A Sb atom occupying a Ti lattice site in Hf2TiSiO8 (I-4m2) (1 in 4) was studied in PBEsol, where its substitution energy equals 7.43 eV. A (001)-oriented surface of LaPtGe2 (Cmcm) (8.8 Å film) was studied in PBEsol, where its density of states within about 0.2 eV of the Fermi level equals 0.507 states/eV per atom. A (10-10)-oriented surface of W6Ag (R-3) (10.3 Å film) was studied in r2SCAN, where its mean distance to the nearest neighbour equals 2.630 Å, its distance between the film's outermost nuclei equals 9.340 Å and its shortest distance between two atoms equals 2.508 Å. Within HSE06, a neutral Ge-on-Al antisite in Y3NiAl3Ge2 (P31m) (27-atom cell) is found to have a density of states within about 0.4 eV of the Fermi level of 0.352 states/eV per atom. A (101)-oriented surface of Sc3Ni2Ga (P4/mmm) (12.0 Å film) was studied in HSE06, where its work function equals 3.62 eV. The (11-20) surface of RhCo2Ni (P3m1) (3.8 Å film) was studied in r2SCAN (remark: doubtful: it includes the strain energy of another functional's geometry), where its surface energy equals 2.41 J/m2. TaTi4C5 (I4/m) was studied in MS-B86bl, where its density of states within about 0.2 eV of the Fermi level equals 0.203 states/eV per atom. Within LDA, Au2Cu4MgZn (C222) (remark: doubtful: it includes the strain energy of another functional's geometry) is found to have an energy of mixing from AuCu2Zn and AuCu2Mg in the I-4m2 structure of 4.958 meV/atom. Within HSE06, a (101)-oriented surface of MoRh3Zn2 (P4/mmm) (8.2 Å film) (remark: doubtful: it includes the strain energy of another functional's geometry) is found to have a surface energy of 2.20 J/m2. A (110)-oriented surface of nickel molybdate (Cmcm) (14.1 Å film) was studied in optB88-vdW (remark: doubtful: it includes the strain energy of another functional's geometry), where its surface energy equals 2.27 J/m2. A (010)-oriented surface of YZr5N6 (C2/m) (9.7 Å film) was studied in r2SCAN, where its computed band gap equals 0.00 eV. Within GFN1-xTB (tight binding), Ga2AlAsP2 (C2221) is found to have a shear modulus (Hill average) of 34.41 GPa, a Young's modulus (Hill average) of 87.06 GPa, a highest zone-centre vibration of the computed cell of 390.1 cm⁻¹, an energy of mixing from Ga2AlP3 and Ga2AlAs3 in the I-4m2 structure of -21.82 meV/atom, a Poisson's ratio (Hill average) of 0.265 and a Vickers hardness (empirical estimate) of 5.196 GPa. Within LDA, a Cr atom occupying a Nb lattice site in 2H-niobium diselenide (1 in 8) (remark: doubtful: it includes the strain energy of another functional's geometry) is found to have a substitution energy of 1.68 eV. A (010)-oriented surface of Na2TiNi2S4 (C2/m) (7.0 Å film) was studied in r2SCAN, where its density of states within about 0.2 eV of the Fermi level equals 0.700 states/eV per atom. Within r2SCAN, a (001)-oriented surface of LaCo4B4 (P42/n) (5.6 Å film) is found to have a density of states within about 0.2 eV of the Fermi level of 0.721 states/eV per atom. An Au atom occupying a Pt lattice site (site 2 of 5) in V3FePt12 (P4/mmm) (8.33% Au) was studied in r2SCAN, where its density of states within about 0.4 eV of the Fermi level equals 0.833 states/eV per atom, its spin polarisation near the Fermi level equals 35.04 %, its net spin moment of the cell equals 8.755 μB and its largest spin moment on one atom equals 3.595 μB. NaGdSe2 (R-3m) was studied in MACE-MPA-0 (machine-learned potential), where its volume equals 26.7 Å³/atom. YPdCd (P-62m) was studied in PBEsol, where its volume equals 20.9 Å³/atom. Within HISS, lead metastannate (R-3c) is found to have a computed band gap of 3.72 eV. As measured, PbSnO3 (Fd-3m) has a band gap of 2.8 eV (powder, UV-vis diffuse reflectance). The (010) surface of ScRhGe (Pnma) (8.2 Å film) was studied in PBEsol+DMFT, where its largest lasting moment of a d shell in the paramagnet equals 0.037 μB, its largest instantaneous moment of a d shell equals 1.196 μB and its mass enhancement of the quasiparticles equals 1.029. A Cd atom occupying an Al lattice site (site 7 of 8) in Al8P7As (Pm) (1 in 32) was studied in optPBE-vdW, where its computed widest gap near the Fermi level equals 1.540 eV and its computed gap between filled and empty levels equals 0.000 eV. An As atom occupying a N lattice site (site 2 of 2) in Nb6CN2 (P312) (1 in 6) was studied in r2SCAN, where its lattice constant a equals 5.444 Å, its lattice constant c equals 5.032 Å, its mean distance from the doped site to its 6 nearest neighbours equals 2.421 Å and its change in volume per atom equals 5.404 %. Within r2SCAN, a neutral Cs vacancy in Cs2BaI4 (C2/m) (28-atom cell) (remark: doubtful: the moment doesn't fit the electron count, so bands are partly filled on this k-mesh) is found to have a net spin moment of the cell of 0.502 μB and a largest spin moment on one atom of 0.142 μB. MgTl2SiTe3Se (Cm) was studied in HSE06, where its formation energy equals -0.54 eV/atom. The (110) surface of W2Pt3Pd (Pmm2) (6.8 Å film) was studied in HSE06, where its work function equals 5.29 eV. A (001)-oriented surface of NdScGe (I4/mmm) (7.9 Å film) was studied in WC, where its density of states within about 0.2 eV of the Fermi level equals 6.086 states/eV per atom, its spin polarisation near the Fermi level equals 94.10 % and its largest spin moment on one atom equals 3.454 μB. Within r2SCAN, a Si atom occupying a Ge lattice site in scheelite zirconium germanate (10% Si) is found to have a lattice constant a of 4.865 Å, a lattice constant c of 10.59 Å, a mean distance from the doped site to its 4 nearest neighbours of 1.663 Å and a change in volume per atom of -0.587 %. Within HSE06, MgIn2Se2Te2 (C2) is found to have a lattice constant a of 8.574 Å, a lattice constant b of 12.02 Å, a lattice constant c of 6.114 Å, a density of 4.845 g/cm³, a mean distance to the nearest neighbour of 2.661 Å and a β of the conventional cell of 133.5 °. A (010)-oriented surface of Fe2Pt3 (Fdd2) (12.9 Å film) was studied in PBEsol (remark: doubtful: the cells may differ in a second way, such as a distortion that only some of them made, so their differences needn't come from the stated change), where its work function equals 4.73 eV. Within PBEsol, a Ge atom occupying an As lattice site in EuAuAs (P63/mmc) (1 in 8) (remark: doubtful) is found to have a density of states within about 0.4 eV of the Fermi level of 2.550 states/eV per atom. Within PET-OMat-S (machine-learned potential), In3Ga2As4Sb (R3m) is found to have a shear modulus (Hill average) of 21.54 GPa, a Young's modulus (Hill average) of 56.12 GPa, an elastic constant C11 of 80.11 GPa, an elastic constant C12 of 31.57 GPa, an elastic constant C13 of 27.16 GPa and an elastic constant C33 of 94.91 GPa. A neutral Co interstitial in SrCoAsO6 (P312) (27-atom cell) was studied in PBEsol+U, where its net spin moment of the cell equals 11 μB and its largest spin moment on one atom equals 2.749 μB.